First-principles data

- AlRh2W in P4/mmm, #123: GGA-PBEsol volume 13.8 Å³/atom
- Rb2Ca2SbBi in P4mm, #99, -1.5% [100] uniaxial strain: r²SCAN+D4 calculated band gap 1.76 eV
- MgTiF6 in Fm-3m: HSE06+BSE binding energy of the lowest direct exciton 3.599 eV, energy of the lowest bright exciton 4.572 eV, refractive index at 589 nm with excitons 1.573
- Pt3InC in Pm-3m: r²SCAN density of states within about 0.2 eV of the Fermi level 0.441 states/eV per atom
- Cu4S3O in I-42m, #121: HSE volume 16.0 Å³/atom
- AlB5N6 in P3m1, #156, (0001) plane strained biaxially by +1.5%: PET-OMAD-S (machine-learned potential) volume 6.8 Å³/atom
- Al2GaN3 in I4/mmm, #139: r²SCANh calculated smallest direct gap 5.082 eV; vs expt.: Al2GaN3 (alloy, P63mc): band gap = 4.87 eV (film, optical transmittance and reflectance)
- Cd2MnCl6 in P-31m: optPBE-vdW formation energy -1.29 eV/atom
- TaVGe in P-62m: r²SCAN+rVV10 net magnetic moment 0.42 μB/atom
- LiI (lithium iodide) in P-3m1, #164, +0.5% [1-100] uniaxial strain: HSE06+D3 (remark: without LO-TO splitting) highest zone-center phonon frequency 289 cm-1; vs expt.: LiI (Fm-3m): highest zone-centre phonon = 144 cm⁻¹ (film, far-infrared transmission)
- AuLaTe2 in Pnnm, #58: r²SCAN formation energy -1.15 eV/atom
- In2ZnCd3 in P4/mmm, #123: GGA-PBEsol (remark: without LO-TO splitting) highest zone-center phonon frequency 134 cm-1
- PtCo4 in I4/m, #87: HSE volume 12.9 Å³/atom
- Cu2TeI2Br4 in P-1: PET-OMat-S+D3(BJ) (machine-learned potential) formation energy -0.48 eV/atom
- In4N3Sb in Pm: GFN1-xTB (tight binding) (remark: doubtful: it relaxed to a cell whose proportions differ from the given one's by over 8%) volume 19.4 Å³/atom
- Ni2TiSi2 in I4/mmm, #139: OFR2 formation energy -0.63 eV/atom